Within MACE-MPA-0 (machine-learned potential), Ge4Si3Sn [No. 38] (+1.2% (010) biaxial strain) is found to have a V/N of 24 A^3/atom.
Within GGA-PBEsol, Cd3Ga2Pt3 [No. 25] is found to have a V/N of 17 A^3/atom.
CsCl-type YZn (pressure: 4 GPa) was studied in GGA-PBE, where its V/N equals 22 A^3/atom. Experiment gives YZn (Pm-3m) at ambient pressure a volume of 22.56 Å³/atom (diffraction).
Within r²SCAN, RhPtAl2 [P4/mmm] is found to have a V/N of 14 A^3/atom.
Within GGA-PBE, half-Heusler MnNiSb [No. 216] is found to have a V/N of 17 A^3/atom. Measurements on it find a volume of 17.29 Å³/atom (diffraction).
Within GGA-PBE, Ti2TaPd3Si3 [Amm2] is found to have a V/N of 15 A^3/atom.
Within SevenNet-0 (machine-learned potential), C4Ti3V [No. 221] is found to have a V/N of 10 A^3/atom.
Within GGA-PBE, Ca2LiO6Re [No. 225] is found to have a V/N of 12 A^3/atom.
GeO8Si2Sn [No. 44] was studied in TPSS, where its V/N equals 9 A^3/atom.
RuCoPd2Si8 [P2/m] (at 2.5 GPa) was studied in GGA-PBE, where its V/N equals 15 A^3/atom.
klockmannite CuSe (+3% (0001) biaxial strain) was studied in PET-MAD-S 1.6 (machine-learned potential), where its V/N equals 21 A^3/atom. Experiment gives unstrained CuSe (P63/mmc) a volume of 19.31 Å³/atom (diffraction).
Within GGA-PBE, Cd2SSe [No. 115] is found to have a V/N of 28 A^3/atom.
Within rev-vdW-DF2, MnPS3 [C2/m] (+2.4% biaxial strain in the (001) plane) is found to have a V/N of 21 A^3/atom.
Al2Hf3PtTi3 [No. 38] was studied in RPBE, where its V/N equals 19 A^3/atom.
Within revPBE+D3, Ga2SeTe [No. 160] (+2.25% [1-100] uniaxial strain) is found to have a V/N of 29 A^3/atom.
Within AM05, SiV [No. 65] is found to have a V/N of 13 A^3/atom.
CoO6Sr2V [No. 123] (pressure: 16 GPa) was studied in GGA-PBEsol, where its V/N equals 10 A^3/atom.
fct FePt (-4.5% (110) biaxial strain) was studied in MEAM (force field) (remark: not the ground state), where its V/N equals 13 A^3/atom. Measurements on unstrained FePt (P4/mmm) find a volume of 13.70 Å³/atom (diffraction).
polar orthorhombic HfO2 [No. 29] was studied in r²SCAN, where its V/N equals 11 A^3/atom. In the lab, HfO2 (P21/c) shows a volume of 11.53 Å³/atom (diffraction).
Al5InSb6 [No. 157] was studied in PET-OMAD-S (machine-learned potential), where its V/N equals 30 A^3/atom.
Within GGA-PBEsol, NiSi [No. 59] (pressure: 4 GPa) is found to have a V/N of 11 A^3/atom. As measured, NiSi (Pnma) at ambient pressure has a volume of 12.09 Å³/atom (diffraction).
Se7TeW4 [No. 6] (+0.8% (001) biaxial strain) was studied in PET-OMat-S+D3(BJ) (machine-learned potential), where its V/N equals 21 A^3/atom.
GeSi [No. 8] (+2% (001) biaxial strain) was studied in Tersoff (force field), where its V/N equals 22 A^3/atom.
δ′-NbN [P63/mmc] (-1% biaxial strain in the (11-20) plane) was studied in PET-OMAD-S (machine-learned potential), where its V/N equals 10 A^3/atom. Measurements on unstrained NbN (P63/mmc) find a volume of 10.55 Å³/atom (diffraction).